1. Mg3ZnO4 [Pm-3m], at 5 GPa: rigid-ion Morse (force field) cell volume per atom 9.2 Å³ per atom
2. TiPdAu [I4mm], -0.5% biaxial strain in the (110) plane: HSE cell volume per atom 15.8 Å³ per atom
3. SrGeNb$_{2}$O$_{8}$ [C2/m, monoclinic]: PET-OMAD-S (machine-learned potential) cell volume per atom 15.1 Å³ per atom
4. Al$_{5}$InP$_{6}$ [C222, orthorhombic]: r²SCAN+SOC cell volume per atom 21.3 Å³ per atom
5. CaCuRuGe2 [I-4m2]: r²SCAN+rVV10 cell volume per atom 17.4 Å³ per atom
6. CuAgHf$_{4}$ [P4/mmm, tetragonal]: HSE cell volume per atom 19.9 Å³ per atom
7. SnMg$_{4}$Se$_{2}$Te$_{3}$ [R3m, rhombohedral], (0001) plane strained biaxially by +2%: r²SCAN cell volume per atom 25.9 Å³ per atom
8. L12 Pt$_{3}$Hf, (001) plane strained biaxially by -2.25%: SevenNet-0 (machine-learned potential) cell volume per atom 16.2 Å³ per atom; vs experiment: unstrained Pt3Hf (P63/mmc): volume 15.83 Å³/atom (diffraction)
9. GaAlBaTe$_{4}$ [P$\bar{4}$2m, tetragonal]: PBEsol+D3(BJ) cell volume per atom 31.8 Å³ per atom
10. Al$_{3}$CoAg$_{2}$ [P4/mmm, tetragonal]: MS0 cell volume per atom 14.4 Å³ per atom
11. Al$_{4}$AsSb$_{3}$ [Pmm2, orthorhombic]: r²SCAN cell volume per atom 27.7 Å³ per atom
12. Mg$_{2}$Cd$_{3}$Te$_{5}$ [Imm2, orthorhombic]: GGA-PBEsol cell volume per atom 33.8 Å³ per atom
13. In2Si2O7 [C2/m], -1% uniaxial strain along [001]: PET-MAD-S 1.6 (machine-learned potential) cell volume per atom 11.9 Å³ per atom; vs experiment: unstrained In2Si2O7 (C2/m): volume 11.89 Å³/atom (300 K, diffraction)
14. Au3Ag2Sn [R32]: optB86b-vdW cell volume per atom 18.2 Å³ per atom
15. IrRbCs$_{2}$H$_{6}$ [Fm$\bar{3}$m, cubic]: LDA cell volume per atom 16.4 Å³ per atom
16. Mo$_{2}$Ti$_{2}$S$_{5}$Te$_{3}$ [P3m1, trigonal]: r²SCAN+D3(BJ) cell volume per atom 21.2 Å³ per atom